PBEsol run on ZnNi2O4 [Fd-3m] finished: lattice constant a = 8.152 Å, density = 6.051 g/cm³, mean distance to the nearest neighbour = 1.937 Å, mean distance from Zn to its 4 nearest neighbours = 1.955 Å
PBE0@PBE run on rhombohedral AgP2BiSe6 [R-3], two-dimensional (2D) nanosheet, 2 layers (remark: doubtful: the k-mesh, or the interpolation on it, may be too coarse) finished: theoretical band gap = 3.0 eV; vs experiment: bulk AgP2BiSe6 (R-3): band gap 1.4 eV (powder, 295 K, diffuse reflectance)
PBEsol run on hexagonal Na2CdSn [P6_3/mmc], neutral antisite Cd on the Sn sublattice, 32-atom cell finished: mean outward shift of the defect site's first shell of neighbours = -0.037 Å, largest shift of a host atom = 0.037 Å
PET-OMAD-S+D3(BJ) (machine-learned potential) run on tetragonal NaZnAs (100) [P4/nmm], 6.2 Å film finished: surface energy = 0.9 J/m2
LDA run on Cd5STe4 [R3m], (11-20) surface, 4.5 Å film finished: ionization energy = 5.6 eV
LDA run on monoclinic InGa4As3Sb2 (010) [Cm], 4.2 Å film finished: ionization energy = 5.1 eV
HSE06 run on monoclinic NiNbO4 (001) [P2/c], 9.9 Å film (remark: doubtful: this k-mesh is coarse for a metal) finished: electron affinity = 6.7 eV
PBE+D3(BJ) run on monoclinic SnGeBi4Te8 [Cm] finished: volume = 32 Å³/atom